First-principles data

Within MS2, Ti₂SnSSe₅ (space group P3m1) (on the lattice of Hf2SnSSe5) is found to have a calculated band gap of 0.42 eV.

Within DFT (LDA), HfNb2TaN4 (space group P3m1) is found to have a calculated band gap of 0.00 eV.

Ru₃PtAl₄ (space group Pmmm) was studied in hybrid DFT (HSE06), where its calculated band gap equals 0.00 eV.

Within hybrid DFT (HSE06), Sn3Pb2Si3 (space group Amm2) (at 2 GPa) is found to have a calculated band gap of 0.00 eV.

Sr₂LuWO₆ (space group C2/m) (+4.5% shear strain between [100] and [010]) was studied in hybrid DFT (HSE06), where its calculated band gap equals 0.00 eV.

SrAl₂C₂ (space group P3̄m1) (+1% biaxial strain in the (0001) plane, other dimensions held) was studied in M06, where its calculated band gap equals 1.94 eV.

Within r2SCAN+SOC, CaCuAsN (space group P4/nmm) is found to have a calculated band gap of 0.00 eV.

Within DFT (r2SCAN), Sc₂SiTe (space group R3̄m) (-1% biaxial strain in the (10-10) plane) is found to have a calculated band gap of 0.00 eV.

Within PBEsol0, ZrTi₂SiO₈ (space group Cmmm) is found to have a calculated band gap of 4.20 eV.

Within DD-r2SCANH, InGaSTe (space group Pm) is found to have a calculated band gap of 1.34 eV.

Within PBEsol+DMFT, TiSn₂S₃Se₃ (space group P3m1) is found to have a calculated band gap of 0.38 eV.

Within optB86b-vdW, La2AsBi (space group R-3m) is found to have a calculated band gap of 0.00 eV.

Within SCAN0, CdPb₃S₃Se (space group R3m) is found to have a calculated band gap of 1.68 eV.

ferroelectric LiNbO₃ (space group R3c) (+2.4% uniaxial strain along [0001], other dimensions held) was studied in DFT (LDA), where its calculated band gap equals 3.52 eV. Measurements on unstrained LiNbO3 (trigonal, R3c) find a band gap of 4.2 eV (single crystal).

Within HISS, YMo2Si2C (space group P4/mmm) is found to have a calculated band gap of 0.00 eV.

elpasolite Cs₂AgInCl₆ was studied in B3PW91, where its calculated band gap equals 2.69 eV.

Within hybrid DFT (HSE06), BeZnSnSiP₄ (space group I4̄) is found to have a calculated band gap of 1.57 eV.

Within TASK, rock-salt PbSe (space group Fm3̄m) is found to have a calculated band gap of 1.34 eV. As measured, it has a band gap of 0.27 eV (powder, diffuse reflectance).

TaVCrRu (space group P4mm) was studied in HSEsol, where its calculated band gap equals 0.00 eV.

WGe (space group P2₁3) (-4.5% uniaxial strain along [111], other dimensions held) was studied in LDA+SOC, where its calculated band gap equals 0.00 eV.

Within hybrid DFT (HSE06), VAl (space group P2₁/m) is found to have a calculated band gap of 0.00 eV.

BaYAuTe₃ (space group P2₁/m) (on the lattice of BaScAuTe3) was studied in B1WC, where its calculated band gap equals 0.77 eV.

Hg₇Se₆Te (space group R3m) (at 2 GPa) was studied in DFT (LDA), where its calculated band gap equals 0.00 eV.

Within hybrid DFT (HSE06), Ca₂ZnAs₂ (space group Cmc2₁) is found to have a calculated band gap of 1.58 eV.

Within DFT-PBEsol, w-BN (space group P6₃mc) is found to have a calculated band gap of 4.95 eV. In the lab, BN (phase not stated) shows a band gap of 6.0 eV.

Within DFT (r2SCAN), Zn4HgTe5 (space group R3m) is found to have a calculated band gap of 0.87 eV.

M'-YTaO₄ (space group P2/c) was studied in DFT-PBEsol, where its calculated band gap equals 4.03 eV. In experiments on it, the optical gap is 5.1 eV (at an unstated temperature, from absorption and luminescence, on a powder).

MgScNO (space group P4/mmm) (+2.4% uniaxial strain along [001]) was studied in hybrid DFT (HSE06), where its calculated band gap equals 1.96 eV.

TiNb₂Si₂C₅ (space group P3m1) (on the lattice of ZrNb2Si2C5) was studied in hybrid DFT (HSE06), where its calculated band gap equals 0.00 eV.

Within hybrid DFT (HSE06), Ca₂BiBr (space group R3̄m) (+2% uniaxial strain along [0001], other dimensions held) is found to have a calculated band gap of 1.13 eV.

ordered Cs₀.₂Na₀.₈Cl (space group Immm) was studied in hybrid DFT (HSE06), where its calculated band gap equals 5.91 eV.

Within hybrid DFT (HSE06), ScInSe2 (space group P63/mmc) (+1% biaxial strain in the (0001) plane) is found to have a calculated band gap of 0.57 eV.